First-principles data

Task: estimate the GW (G₀W₀@HSE06) result for MgBi4O8 in P-1 (+1% biaxial strain in the (001) plane).
Answer: computed bandgap energy 2.47 eV

Q: What does PBEsol give for hexagonal CrAs<sub>2</sub> (chromium diarsenide) in P6<sub>3</sub>/mmc?
A: The frequency of the lowest Γ-point optical mode (negative values denote imaginary frequencies) is 66.43 cm⁻¹.

Task: estimate the r2SCAN result for orthorhombic YRhNi in Imma.
Answer: V/N 16.3 Å3/atom

Experimentally, Fe (Im-3m) has a volume of 11.76 Å³/atom (298 K, diffraction).
Q: What does LDA give for ε-iron?
A: The V/N is 9.5 Å3/atom.

Q: What does HSE06 give for rhombohedral perovskite BiAlO<sub>3</sub>?
A: The computed lowest direct bandgap is 4.138 eV.

Task: estimate the r2SCAN result for trigonal Cs<sub>2</sub>PuCl<sub>6</sub> (dicesium hexachloroplutonate) in P-3m1 (under biaxial strain of +2.4% in the (11-20) plane, other dimensions fixed).
Answer: largest single-site spin moment (m<sub>max</sub>) 3.854 Bohr magnetons, strain energy 3.447 meV atom⁻¹ and mean biaxial stress (tension positive) 0.640 GPa

Task: estimate the r2SCAN result for trigonal RbNaPtF<sub>6</sub> in P312 (remark: doubtful).
Answer: harmonic mean of the directional hole effective masses 8.916 m_0

Q: What does rVV10 give for monoclinic BiSbSTe<sub>2</sub> in Cm (+2% [010] uniaxial strain)?
A: The V/N is 32.1 Å3/atom.

Task: estimate the r2SCAN result for Al2AuZn3 in R-3m.
Answer: density ρ 7.753 g/cm3, average nearest-neighbor distance ⟨d<sub>NN</sub>⟩ 2.702 angstrom, length of lattice vector a 5.104 angstrom, c 12.73 angstrom and avg. NN distance at the Al site (16 neighbors) 3.045 angstrom

Q: What does PBEsol give for TaRhSn in F-43m (remark: without LO-TO splitting)?
A: The top zone-centre optical mode is 225 cm⁻¹.

Task: estimate the r2SCAN result for rhombohedral InGa<sub>4</sub>Al<sub>2</sub>Sb<sub>7</sub> in R3m.
Answer: enthalpy of formation -0.23 eV/atom

Q: What does PBEsol+D3(BJ) give for monoclinic K<sub>3</sub>GeSe<sub>3</sub> in C2/m?
A: The computed bandgap energy is 1.91 eV.

Task: estimate the r2SCAN result for La6LuScO2 in Fm-3m (+0.5% biaxial strain in the (001) plane).
Answer: V/N 27.4 Å3/atom

Q: What does r2SCAN give for HfNbO4 in I-4m2?
A: The electronic density of states near the Fermi level (within about 0.2 eV) is 0.835 states/eV per atom, the directionally averaged bare plasma frequency is 2.022 eV, the free-carrier plasma energy in the ab plane is 2.443 eV, the mean ρ<sub>0</sub> × λ over crystal directions is 19.03 10⁻¹⁶ Ω m² and the ab-plane ρ × λ is 13.60 10⁻¹⁶ Ω m².

As measured, unstrained MnAl (τ, P4/mmm) has an ordered moment of 1.94 μB (for Mn).
Q: What does r2SCAN+SOC give for tau-manganese aluminum (-0.5% [100] uniaxial strain)?
A: The electronic density of states near the Fermi level (within about 0.2 eV) is 0.505 states/eV per atom, the largest single-site spin moment (m<sub>max</sub>) is 2.850 Bohr magnetons and the largest orbital moment magnitude on any atom is 0.012 Bohr magnetons.

Q: What does HSE06 give for Pb2GeSn in Pmm2 (remark: without LO-TO splitting)?
A: The top zone-centre optical mode is 197 cm⁻¹.

As measured, BPO4 (I-4) at ambient pressure has a volume of 10.38 Å³/atom (diffraction).
Q: What does LDA give for cristobalite-type BPO4 in I-4 (at 12 GPa)?
A: The V/N is 8.7 Å3/atom.

Task: estimate the PET-MAD-S 1.6+D3(BJ) (machine-learned potential) result for Na3LuBr6 in R3 (on the lattice of Na3LuCl6).
Answer: frequency of the lowest Γ-point optical mode (negative values denote imaginary frequencies) 56.66 cm⁻¹

Task: estimate the r2SCAN+SOC result for LaPdZnPb2 in I-4m2, tetragonal.
Answer: V/N 24.6 Å3/atom

Task: estimate the SevenNet-l3i5 (machine-learned potential) result for rhombohedral Ti<sub>2</sub>Pt<sub>2</sub>GeSi in R3m.
Answer: enthalpy of formation -0.93 eV/atom

Q: What does PBEsol give for SrMg2In in F-43m?
A: The frequency of the lowest Γ-point optical mode (negative values denote imaginary frequencies) is 110.5 cm⁻¹, the electron-phonon coupling constant λ is 0.326 and the mean free path l<sub>e</sub> of conduction electrons at 300 K is 11.32 nm.

Q: What does PBEsol give for tetragonal YZr<sub>3</sub> in P4/mmm?
A: The frequency of the lowest Γ-point optical mode (negative values denote imaginary frequencies) is 65.83 cm⁻¹.

Task: estimate the PBEsol result for tetragonal ZnTiTa in P4/nmm (remark: without LO-TO splitting).
Answer: top zone-centre optical mode 250 cm⁻¹

Experimentally, TiPtGe (F-43m) at ambient pressure has a = 5.935 Å (powder, diffraction).
Task: estimate the r2SCAN result for MgAgAs-type TiPtGe (at 15 GPa).
Answer: length of lattice vector a 5.803 angstrom, density ρ 10.73 g/cm3, average nearest-neighbor distance ⟨d<sub>NN</sub>⟩ 2.513 angstrom, minimum distance from Pt to its nearest neighbors 2.513 angstrom, maximum distance from Pt to its first-shell neighbors 2.513 angstrom and relative volume change -7.234 %

As measured, BAs (zincblende, F-43m) has a density of 5.22 g/cm³ (300 K).
Q: What does r2SCAN give for wurtzite BAs in P63mc?
A: The length of lattice vector a is 3.367 angstrom, the c is 5.578 angstrom, the density ρ is 5.197 g/cm3, the average nearest-neighbor distance ⟨d<sub>NN</sub>⟩ is 2.067 angstrom, the minimum distance from As to its nearest neighbors is 2.067 angstrom and the maximum distance from As to its first-shell neighbors is 2.087 angstrom.

Q: What does PBEsol give for trigonal Li<sub>2</sub>BaCaSb<sub>2</sub> in P-3m1?
A: The compression modulus is 37 GPa.

Q: What does LDA (VWN) give for Ir4Sn7Pb in P-43m (remark: doubtful: it includes the strain energy of another functional's geometry)?
A: The energy relative to the composition-weighted average of IrSn<sub>2</sub> and IrPb<sub>2</sub> in their Fm-3m forms is 5.614 meV atom⁻¹.

Task: estimate the PET-OMat-S (machine-learned potential) result for NbNi4 in I4/m (on the lattice of NbPt4) (remark: without LO-TO splitting).
Answer: top zone-centre optical mode 107 cm⁻¹

Q: What does HSE12 give for cubic Li<sub>2</sub>PtIn in F-43m?
A: The electronic density of states near the Fermi level (within about 0.2 eV) is 0.286 states/eV per atom and the average electron speed at the Fermi level is 11.14 10⁵ m/s.

Task: estimate the LDA result for orthorhombic ordered Sn<sub>0.5</sub>Ge<sub>2.5</sub>C in Cmm2.
Answer: enthalpy of formation 0.61 eV/atom

Q: What does PBEsol give for monoclinic SrHfV<sub>2</sub>O<sub>8</sub> in C2/m (+1.5% strain along [001], no Poisson relaxation)?
A: The frequency of the lowest Γ-point optical mode (negative values denote imaginary frequencies) is 39.99 cm⁻¹, the mean clamped-ion dielectric constant is 3.845 and the zero-frequency electronic refractive index (directional average) is 1.961.

Task: estimate the GFN1-xTB (tight binding) result for WZ indium phosphide (+4.5% shear deformation between [11-20] and [0001]).
Answer: frequency of the lowest Γ-point optical mode (negative values denote imaginary frequencies) 46.03 cm⁻¹